Calculated properties

SrCaIr2O6 (C2/m, monoclinic) by SevenNet-0 (machine-learned potential) → isotropic shear modulus μ (Hill approximation) 51.72 GPa, VRH Young's modulus 137.8 GPa, Poisson's ratio (Voigt–Reuss–Hill average) 0.332, polycrystalline P-wave velocity 4.979 km/s, transverse acoustic velocity vT in polycrystalline form 2.494 km/s, Debye temperature from elastic constants 362.4 K
FeAlGe (I4mm, tetragonal) by SevenNet-0 (machine-learned potential) → enthalpy of formation -0.19 eV per atom
TiZnGa2 (P4/mmm) by SevenNet-l3i5 (machine-learned potential) → enthalpy of formation -0.38 eV per atom
Mn3Sn (Fm-3m, cubic) by SevenNet-0 (machine-learned potential) (remark: not the ground state) → volume per atom 14.3 Å3/atom; vs lab value: Mn3Sn (P63/mmc): volume = 15.77 Å³/atom (diffraction)
Cu4Cd3PbBi4 (P-43m, cubic) by HSE → calculated energy gap 0.00 eV
IrCo6Ti5 (Cmmm, orthorhombic) by HSE12 → density of states N(E) averaged over approximately EF ± 0.4 eV 0.305 states/eV per atom
AgAuSn8 (C222, orthorhombic) by BEEF-vdW → enthalpy of formation 0.01 eV per atom
BaSn5 (P6/mmm, hexagonal) by GGA-PBEsol → enthalpy of formation -0.39 eV per atom
Pb3Cl4Br2 (P-3m1, trigonal) by SCAN+rVV10 → enthalpy of formation -1.26 eV per atom
Ga5Al2As4Sb3 (R3m) by r²SCAN → enthalpy of formation -0.35 eV per atom
C12H11Cl3CoN6 (P-1), at 2 GPa by rVV10 → max. atomic spin moment ms 2.328 μB
Mn2VGa3 (P4/mmm, tetragonal) by r²SCAN → magnetic moment per atom 0.00 Bohr magnetons per atom
CsAsF4 (C2, monoclinic) by SCAN+rVV10 (remark: doubtful) → directionally averaged hole effective mass (harmonic mean) 5.659 m0
Pd3Fe2Co (Cm) by GGA-PBEsol → Pd-site bond length averaged over the 8 nearest neighbours 2.638 angstrom
IrPtCo6Si4 (Pm, monoclinic), +1% biaxial strain in the (001) plane by GGA-PBEsol → maximum first-shell bond length around iridium 2.719 angstrom, out-of-plane strain ε⊥ for the (001) orientation -1.025 %
Rb2TiWN4 (I-4, tetragonal) by GGA-PBEsol → effective mass of electrons 0.58 m0
RhAl2Cu2 (P4/m, tetragonal), -1% biaxial strain in the (001) plane by GGA-PBEsol → volume per atom 12.9 Å3/atom
Ba4ZnAg2Al (Pmm2, orthorhombic), Pmm2 order with 50% unlike pairs by GGA-PBEsol → volume per atom 34.2 Å3/atom
TiSi3NbC5 (P3m1, trigonal), +0.5% uniaxial strain along [0001] by GGA-PBEsol → volume per atom 11.6 Å3/atom
Sr2MoO5 (I4mm), on the lattice of Ba2MoO5 by r²SCAN (remark: doubtful) → effective mass of electrons 7.93 m0
TaSnS2Se2 (P-3m1, trigonal) by vdW-DF (remark: doubtful: it includes the strain energy of another functional's geometry) → enthalpy of formation -0.59 eV per atom
ordered ScTe0.5S0.5 (R-3m, rhombohedral), on the lattice of Y2TeS by PBEsol+SOC → density of states N(E) averaged over approximately EF ± 0.2 eV 0.535 states/eV per atom
Cu5O8 (F-43m, cubic) by GGA-PBEsol → magnetic moment per atom 0.36 Bohr magnetons per atom
TiNbMo3Al3 (Pmm2, orthorhombic) by PET-OMat-S (machine-learned potential) (remark: without LO-TO splitting) → highest phonon wavenumber at q = 0 (without LO–TO splitting) 344 cm^-1
IrCo2NiGe4 (Pm, monoclinic) by MACE-MPA-0 (machine-learned potential) → volume per atom 14.1 Å3/atom
SrFeBi2O6 (R3, rhombohedral), spins 120° spiral by GGA-PBEsol → max. atomic spin moment ms 3.722 μB, ΔE vs. the FM-start solution 5.565 meV per Fe atom
GaAl4As2Sb3 (I-4m2), -1.5% biaxial strain in the (001) plane by r²SCAN → volume per atom 26.3 Å3/atom
C5H4N2O3Se2 (P-1, triclinic), on the lattice of C5H4N2O3S2 by rVV10 (remark: doubtful) → directionally averaged hole effective mass (harmonic mean) 2.210 m0
Sr2La2NiW2O12 (R-3m, rhombohedral) by HSE → max. atomic spin moment ms 1.708 μB; vs lab value: Sr2La2NiW2O12 (R-3): ordered moment = 1.84 μB (for Ni, 1.7 K, neutron powder diffraction)
FrAg2CuS2 (C2/m) by GGA-PBEsol → bulk modulus B0 15 GPa
CaNb2O6 (C2/m, monoclinic) by r²SCAN → enthalpy of formation -3.17 eV per atom; vs lab value: CaNb2O6 (Pbcn): formation enthalpy = -2664 kJ/mol (powder, 298.15 K)
Nb2S3Te, sheet by r²SCAN → mean nearest-neighbour (NN) spacing 2.525 angstrom, out-of-plane distance between the outermost atoms 3.497 angstrom, lattice parameter a 3.438 angstrom, unit-cell edge length b 5.950 angstrom, Nb-site bond length averaged over the 6 nearest neighbours 2.563 angstrom